First-principles data

| crystal | symmetry | case | functional | remark | calculated energy band gap [eV] | expt. |
|---|---|---|---|---|---|---|
| Mg3Pd4Cd2 | P-3m1, trigonal | in the Mg3Pd4In2 lattice | HSEsol | - | 0.0 | - |
| LaGaO3 (lanthanum gallate) | Pm-3m, cubic | - | DD-r2SCANH | - | 5.4 | LaGaO3 (Pnma): band gap = 4.4 eV |
| FeSi-type ruthenium monosilicide | P213, cubic | biaxially strained by -0.75% in the (111) plane | HISS | - | 1.0 | unstrained RuSi (P213): band gap = 0.26 eV (electrical transport) |
| Sr2Pd3ZnGe4 | P-4m2, tetragonal | uniaxially strained by -1% along [001] | BEEF-vdW | - | 0.0 | - |
| Mn2Al2Si | P-3m1, trigonal | - | HSE06 | - | 0.0 | - |
| TiTe3 | P21/m | +3% uniaxial strain along [100] | HSE06+D3(BJ) | - | 0.0 | - |
| Pd2CuIn | P4/mmm, tetragonal | biaxially strained by -1% in the (110) plane | r2SCAN+SOC | - | 0.0 | - |
| C28H14I2N4 | P-1, triclinic | - | rVV10 | doubtful: the gap is so narrow that the bands may be crossed or inverted | 0.0 | - |
| Co2CuAl | P4/mmm | - | r2SCAN+SOC | - | 0.0 | - |
| C16H22S8 | P-1, triclinic | - | rVV10 | - | 0.9 | - |
| CaLiBi | P4/nmm, tetragonal | - | OFR2 | - | 0.9 | - |
| chalcopyrite AGS | I-42d, tetragonal | biaxially strained by -0.8% in the (110) plane | HSE06 | - | 2.3 | unstrained AgGaS2 (chalcopyrite, I-42d): band gap = 2.68 eV |
| HfSiGe2O8 | C2/m, monoclinic | C2/m atomic arrangement with 67% mixed pairs | mBEEF | - | 3.2 | - |
| Cd4Zn4Se7Te | Pmm2 | +4.5% shear strain between [001] and [100] | GW (G0W0 from HSE06) | - | 1.7 | - |
| MnFe2CoNi2 | Pmmm, orthorhombic | in the MnFe2PtNi2 lattice | PBEsol | - | 0.0 | - |
| TaTi3V6W2 | R-3m, rhombohedral | R-3m atomic arrangement with 12% mixed pairs | HSE06 | - | 0.0 | - |
| Li4NCl | R-3m | +3% biaxial strain in the (10-10) plane | r²SCAN | - | 2.2 | - |
| ordered In0.25Al0.75P | Amm2, orthorhombic | biaxially strained by +1% in the (100) plane | GW (G0W0 from LDA) | - | 2.0 | - |
| MgPbSnTe3 | P3m1, trigonal | uniaxially strained by +1.5% along [0001] | HSE06 | - | 0.3 | - |
| Ga2In5As2Sb5 | R3m, rhombohedral | at p = 1 GPa | HSE06 | - | 0.0 | - |
| InSbTe2 | C2/m, monoclinic | - | SCAN0 | - | 1.2 | - |
| Ta2Sn3S3Se7 | P3m1 | - | HSE06 | - | 0.0 | - |
| V2Se3SH2 | Pm | - | DD-RSH-CAM | - | 1.5 | - |
| GaAl4As2Sb3 | I-4m2, tetragonal | biaxially strained by -0.5% in the (001) plane | HSE06 | - | 1.6 | - |